Within DFT (PBEsol), a neutral Br-site vacancy (next to 1 Li) in Cs4LiFeBr8 (space group P4/mmm, No. 123) (28-atom cell) is found to have a mean outward relaxation of the nearest neighbours around the defect of 0.619 Å and a maximum host-atom displacement Δr_max of 0.619 Å. Within DFT (PBE), the (100) surface of PbSnSe2 (space group P4/nmm) (8.7 Å film) is found to have an E_vac − E_CBM of 3.62 eV. A neutral Si vacancy in TiSi (space group Cmmm) (32-atom cell) was studied in DFT (PBE), where its mean density of states in a window of roughly ±0.4 eV centred on E_F equals 0.702 states/eV per atom. Within DFT (PBE), a LaSO(110) slab (space group Cmce, No. 64) (10.9 Å film) is found to have an ionization potential of 3.69 eV. Within DFT (PBE), Mn substituting for Zn in MgZnO2 (space group P3m1) (1 in 9) is found to have a length of lattice vector a of 3.304 Å, a lattice parameter c of 5.220 Å, a ⟨d⟩ from the doped site to its 4 NNs of 2.052 Å and a relative change in mean atomic volume of 0.493 %. Within DFT (PBE), a NiCuAl(11-20) slab (space group P3m1, No. 156) (4.0 Å film) is found to have a mean density of states in a window of roughly ±0.2 eV centred on E_F of 0.762 states/eV per atom. Within DFT (PBEsol), a CoCu(10-10) slab (space group P6_3/mmc, No. 194) (8.6 Å film) is found to have a net magnetic moment μ of 0.84 Bohr magnetons per atom. Within DFT (PBE), β-Ge3N4 (space group P6_3/m, No. 176) is found to have a length of lattice vector a of 8.127 Å and a lattice parameter c of 3.113 Å. Experimentally, it has a = 8.038, c = 3.074 Å (powder). Within DFT (PBEsol), rhombohedral NaAsF6 is found to have a theoretical largest E_g near the Fermi energy of 5.300 eV and a theoretical E_gap (HOMO-LUMO) of 5.300 eV. a B2NAs(010) slab (space group C2/m, No. 12) (5.3 Å film) was studied in DFT (PBEsol), where its surface energy σ equals 1.02 J/m^2. Within r2SCAN meta-GGA, bcc V is found to have a mean density of states in a window of roughly ±0.2 eV centred on E_F of 1.617 states/eV per atom and a mean carrier speed at the Fermi energy of 4.257 10⁵ m/s. C on the N site (site 1 of 6) in In2AlN3 (space group P3m1, No. 156) (16.7% C) was studied in HSE06 hybrid DFT (remark: doubtful), where its net spin magnetic moment per cell equals 0.360 μ_B and its maximum local spin moment equals 0.119 μ_B. a VCo2Sn(110) slab (space group Fm-3m, No. 225) (4.3 Å film) was studied in DFT (PBE) (remark: doubtful), where its net magnetic moment μ equals 0.07 Bohr magnetons per atom. an orthorhombic MgGeN2(100) slab (13.7 Å film) was studied in HSE06@PBE, where its theoretical smallest direct gap equals 2.809 eV. Measurements on MgGeN2 (Pna21) find a band gap of 4.28 eV (film, optical transmittance). a rock-salt NaBr(001) slab (11.8 Å film) was studied in DFT (PBEsol), where its average nearest-neighbour interatomic distance equals 2.937 Å, its slab thickness d between the centres of the outermost atoms equals 9.004 Å and its shortest interatomic distance equals 2.905 Å. A neutral Sn antisite on the Ge site in ordered Sn0.25Si0.25Ge0.5 (space group P-4m2, No. 115) (32-atom cell) was studied in BLYP, where its theoretical E_gap (HOMO-LUMO) equals 0.000 eV. a rutile HfO2(001) slab (11.2 Å film) was studied in HSE06@PBE, where its E_vac − E_CBM equals 1.64 eV. Measurements on HfO2 (phase not stated) find an electron affinity of 2.7 eV. Within DFT (PBE), a LiBaBi(11-20) slab (space group P-6m2, No. 187) (12.1 Å film) (remark: doubtful: it includes the strain energy of another functional's geometry) is found to have a surface energy σ of 0.61 J/m^2. A film, in (001) orientation, of CrO2 (about 7 Å thick) was studied in r2SCAN meta-GGA, where its net magnetic moment μ equals 0.67 Bohr magnetons per atom. a face-centered cubic Au(111) slab (4.7 Å film) was studied in r2SCAN meta-GGA (remark: doubtful: it includes the strain energy of another functional's geometry), where its surface energy σ equals 0.80 J/m^2. Experimentally, Au (Fm-3m) has a mean surface energy of 1.41 J/m² (at melting point, in vacuum, zero creep). Within DFT (PBEsol), the (100) surface of ZrVNi4 (space group C2/m) (3.9 Å film) is found to have an average nearest-neighbour interatomic distance of 2.466 Å, a slab thickness d between the centres of the outermost atoms of 2.597 Å and a shortest interatomic distance of 2.415 Å. Ge2NI (space group Pmn2_1, No. 31) was studied in HSE06@PBE, where its theoretical smallest direct gap equals 1.425 eV. a CoPd(001) slab (space group C2/m, No. 12) (17.5 Å film) was studied in DFT (PBEsol), where its mean density of states in a window of roughly ±0.2 eV centred on E_F equals 1.195 states/eV per atom, its spin polarization around the Fermi energy equals -77.50 % and its maximum local spin moment equals 2.040 μ_B. a TaW2Mo(001) slab (space group C2/c, No. 15) (9.0 Å film) was studied in r2SCAN+rVV10, where its WF equals 4.78 eV.